- PaCu (Pm-3m, No. 221): DFT (r2SCAN) volume 19 Å³ per atom
- KBC7 (P-6m2, No. 187), non-spin-polarized: DFT (r2SCAN) volume 13 Å³ per atom
- Bi3GaO6 (R3, No. 146): r2SCAN+rVV10 volume 14 Å³ per atom
- LiCa2Zn (Fm-3m): DFT (r2SCAN) volume 27 Å³ per atom
- CsBaLa3Sb2TeSeS (R3m, No. 160): hybrid DFT (HSE06) volume 37 Å³ per atom
- Y2Co15Cu2 (C2/m, No. 12): DFT (r2SCAN) volume 13 Å³ per atom
- Nb5Sb4 (I4/m, No. 87): DFT (r2SCAN) volume 21 Å³ per atom [experiment: volume = 21.02 Å³/atom (diffraction)]
- osmium dioxide (C2/m, No. 12): DFT-PBEsol volume 10 Å³ per atom [experiment: OsO2 (P42/mnm): volume = 10.75 Å³/atom (diffraction)]